First-principles data

tetragonal RuV2Ti2 (I4/mmm, no. 139) / DFT-r2SCAN / volume scaling exponent of the magnetic moment 3.24 / inverse volume compressibility 147 GPa
monoclinic C12H8O2N4 (C2/m, no. 12) / r2SCAN+rVV10 / electric field gradient V_zz at O -18.4 ×10²¹ V/m² / EFG asymmetry parameter η at the O site 0.21 / magnitude of C_Q(O) 11.4 MHz / maximum oxygen nuclear quadrupole resonance (NQR) frequency 3.39 MHz
triclinic Cu13As2 (P-1, no. 2) / DFT-r2SCAN / plasma energy ħω_p 5.10 eV / square root of the mean-square Fermi velocity 6.63 ×10⁵ m/s / product of electrical resistivity ρ and carrier mean free path λ 13.2 ×10⁻¹⁶ Ω m² / minimum plasma frequency 4.59 eV / largest principal plasma frequency 5.42 eV / ρλ product along the best axis 12.0 ×10⁻¹⁶ Ω m²
orthorhombic AlHg2CsSe4 (I222, no. 23) / r2SCAN+rVV10 / m_e* 0.27 m0
D019 InNi3 / DFT-r2SCAN / atomic volume 12.7 Å³/atom
PdPt4B (C2/c) / DFT-r2SCAN / electric field gradient V_zz at Pd 0.68 ×10²¹ V/m² / EFG asymmetry parameter η at the Pd site 0.77 / magnitude of C_Q(Pd) 10.8 MHz / maximum palladium nuclear quadrupole resonance (NQR) frequency 2.97 MHz / electric field gradient V_zz at B -0.46 ×10²¹ V/m² / EFG asymmetry parameter η at the B site 0.08
tetragonal Fe4ScYB4 (P4/mmm, no. 123) / DFT-r2SCAN / average Bader volume per Y atom 13.3 Å³ / average Bader volume per Sc atom 9.4 Å³ / average Bader volume per Fe atom 11.0 Å³ / average Bader volume per B atom 11.3 Å³
scheelite-type MoCaO4 / GW (G0W0@r2SCAN) / calculated minimum direct band gap 5.71 eV / quasi-particle pole strength at the valence band top 0.76 / quasiparticle residue at the bottom of the conduction band 0.79 / calculated band-gap energy (incl. SOC) 5.70 eV / calculated min. direct gap (incl. SOC) 5.70 eV; vs lab value: band gap 4.5 eV (tetragonal scheelite, single crystal, optical absorption), band gap 4.76 eV (single crystal, optical absorption edge)
orthorhombic Ta2CuO6 (Pmmm, no. 47) / r2SCAN+U / magnitude of m_s(Cu) with SOC 0.70 μ_B / total spin magnetic moment with spin-orbit coupling 0.50 μB per formula unit
orthorhombic NiFe2 (Pnma, no. 62) / DFT-r2SCAN / Fe-3d N(E_F) per eV per Fe atom 0.54 / Ni-3d N(E_F) per eV per Ni atom 0.48
Rb2K4Co2O5 (P42/mnm) / r2SCAN+U / compression modulus 41 GPa
hexagonal Zn6Au4Sc (P-6m2, no. 187) / DFT-r2SCAN / calculated band-gap energy (incl. SOC) 0.00 eV
trigonal Ga2CuRh3 (P-3m1, no. 164) / DFT-r2SCAN / unscreened free-carrier plasma energy ħω_p 5.44 eV / lowest principal unscreened plasma frequency 4.60 eV / energy of the lowest-lying plasmon 14.46 eV / solar absorptance α_s (opaque) 42 % / daylight transmission at 10 nm thickness 25 % / spectral width of the hyperbolic regime 0.00 eV
triclinic C21H15ClO2S (P-1, no. 2) / r2SCAN+rVV10 / average Bader volume per C atom 10.8 Å³ / average Bader volume per H atom 6.5 Å³ / average Bader volume per O atom 15.7 Å³ / average Bader volume per S atom 15.1 Å³ / average Bader volume per Cl atom 29.4 Å³
tetragonal Ga4Zn5 (I4/mmm, no. 139) / DFT-r2SCAN / resistivity × MFP, worst axis 7.83 ×10⁻¹⁶ Ω m²
monoclinic TaInSr2O6 (P21/c, no. 14) / DFT-r2SCAN / C46 1.8 GPa
monoclinic UPb3Tl2S6 (C2/m, no. 12) / r2SCAN+rVV10 / m_e* 3.30 m0
orthorhombic AlAu2 (Pnma, no. 62) / DFT-r2SCAN / C11 189 GPa / C12 111 GPa / C13 102 GPa / C22 159 GPa / C23 122 GPa / C33 218 GPa
tetragonal BiPd9Mg2 (P4/mmm, no. 123) / DFT-r2SCAN / unscreened free-carrier plasma energy ħω_p 3.93 eV / lowest principal unscreened plasma frequency 3.82 eV / −ε_1/ε_2 at 633 nm 0.28 / solar absorptance α_s (opaque) 35 % / daylight transmission at 10 nm thickness 19 % / spectral width of the hyperbolic regime 0.00 eV
tetragonal AuKSe2 (P4/mbm, no. 127) / r2SCAN+rVV10 / C11 37.6 GPa / C12 16.7 GPa / C13 15.9 GPa / C33 103 GPa / C44 10.4 GPa / C66 14.2 GPa
TiFePd2 (P4/mmm) / DFT-r2SCAN / d_NN(Fe–Pd) 2.72 angstrom / d_NN(Ti–Pd) 2.72 angstrom
cubic Laves phase Ru2Pu / DFT-r2SCAN / calculated band-gap energy (incl. SOC) 0.00 eV; vs lab value: band gap 0 eV (MgCu2 type, metallic, no gap)
orthorhombic Ba2Si2Te5 (Pna21, no. 33) / r2SCAN+rVV10 / m_e* 0.59 m0
tetragonal SnCaK2Se4 (I-42m, no. 121) / DFT-HSE06 / calculated minimum direct band gap 2.95 eV / calculated band-gap energy (incl. SOC) 2.81 eV / calculated min. direct gap (incl. SOC) 2.81 eV